Q: What does GGA-PBEsol give for Mn$_{6}$RuPtN$_{2}$ in P4/mmm ((001) plane strained biaxially by +0.75%) (remark: doubtful)?
A: The strain along the (001) plane normal is -0.430 %.

Task: estimate the GGA-PBEsol result for LiNbO3-type MgTiO$_{3}$.
Answer: calculated energy band gap 3.5 eV
Measurements on MgTiO3 (geikielite, R-3) find a band gap of 3.7 eV.

Task: estimate the r²SCAN result for PdPtNi$_{6}$ in Pmm2 (antiferromagnetic order between adjacent (100) planes) (remark: doubtful: it includes the strain energy of another functional's geometry).
Answer: relative energy E$_{rel}$ (FM-initialized state taken as zero) 92.80 meV per Ni atom

Task: estimate the PBE+D3(BJ) result for TaW$_{3}$S$_{7}$Se in P3m1 ((0001) plane strained biaxially by -1.5%).
Answer: near-Fermi-level density of states (DOS, window half-width ≈ 0.4 eV) 0.178 states/eV per atom, E$_{strain}$ 7.767 meV atom⁻¹ and avg. in-plane stress (+ = tension) -4.505 GPa

Q: What does GGA-PBEsol give for lonsdaleite (C) in P6$_{3}$/mmc ((0001) plane strained biaxially by +1%)?
A: The calculated energy band gap is 3.1 eV.
Experiment gives unstrained C (diamond, Fd-3m) a band gap of 5.4 eV (298 K).

Task: estimate the optB88-vdW result for Fe2IrNi5 in I4/mmm.
Answer: near-Fermi-level density of states (DOS, window half-width ≈ 0.2 eV) 0.873 states/eV per atom, spin polarization ratio near the Fermi energy -35.83 % and maximum atom-resolved spin moment 2.912 μ_B

Q: What does GGA-PBE give for Zr2Fe3Si in P63/mmc?
A: The atomic volume is 14 Å³/atom.

Q: What does GGA-PBE give for ordered Sc$_{0.5}$Ga$_{0.5}$N in P3m1 ((11-20) plane strained biaxially by -2%)?
A: The E$_{strain}$ is 7.507 meV atom⁻¹ and the avg. in-plane stress (+ = tension) is -4.318 GPa.

Q: What does PBE+D3(BJ) give for MgCu$_{2}$ in P6/mmm (fixed LaCu$_{2}$ cell)?
A: The calculated energy band gap is 0.0 eV.
Measurements on unstrained MgCu2 (Fd-3m) find a band gap of 0 eV (a metal, no gap).

Q: What does GGA-PBEsol give for Fe$_{4}$PtPdNi$_{2}$ in Pmm2 ((100) plane strained biaxially by -4.5%)?
A: The unit-cell edge length a is 3.813 Å, the unit-cell edge length b is 3.490 Å, the cell length c is 7.014 Å, the mass density is 11.43 g/cm^3, the mean nearest-neighbour distance is 2.461 Å and the minimum distance from Ni to its nearest neighbors is 2.446 Å.

Task: estimate the BLYP result for Ba$_{2}$SnMnO$_{6}$ in P4/mmm (remark: not the ground state).
Answer: total magnetic moment per atom 0.3 μB per atom

Q: What does r²SCAN give for ZrC in P6$_{3}$/mmc (at 10 gigapascals) (remark: without LO-TO splitting)?
A: The highest optical phonon frequency at Γ is 652 cm⁻¹.

Task: estimate the r²SCAN result for LiAgCl$_{2}$ in Pmn2$_{1}$.
Answer: lowest optical-branch frequency at the BZ center (negative for an imaginary mode) 19.09 cm⁻¹, mean electronic dielectric constant ε$_{∞}$ 2.958 and long-wavelength refractive index n$_{∞}$ averaged over polarisation directions 1.720

Task: estimate the GGA-PBEsol result for Ir$_{2}$Ni$_{2}$SiGe$_{3}$ in Pm ((001) plane strained biaxially by +3%).
Answer: near-Fermi-level density of states (DOS, window half-width ≈ 0.2 eV) 0.315 states/eV per atom, E$_{strain}$ 20.47 meV atom⁻¹ and avg. in-plane stress (+ = tension) 7.588 GPa

Q: What does GGA-PBEsol give for ordered Ga$_{0.5}$Al$_{0.5}$N in P3m1 (under biaxial strain of +2% in the (0001) plane, other dimensions fixed)?
A: The static relative permittivity is 10.

Task: estimate the SevenNet-0+D3(BJ) (machine-learned potential) result for Rb$_{2}$PbGeO$_{4}$ in C2.
Answer: atomic volume 21 Å³/atom